First-principles data

* MnCo₅Ga₂ in #139, under biaxial strain of -2% in the (110) plane: GGA-PBEsol lattice constant a 4.037 Å, lattice constant c 11.04 Å, density 9.035 g/cm³, mean distance to the nearest neighbour 2.433 Å, shortest distance from Ga to its first shell of neighbours 2.466 Å, longest distance from Ga to its first shell of neighbours 2.473 Å
* VMo₂Mn₆Si₃ in #12: SevenNet-l3i5 (machine-learned potential) lowest optical phonon at the zone centre (negative if imaginary) 81.91 cm⁻¹
* Mo₃NbAl₂N₂ in #156: rSCAN theoretical band gap 0.00 eV
* A15 Nb₃Sn in #223, under uniaxial strain of +0.8% in the [001] direction: r²SCAN volume 18.7 Å³/atom; vs experiment: unstrained Nb3Sn (Pm-3n): volume = 18.64 Å³/atom (diffraction)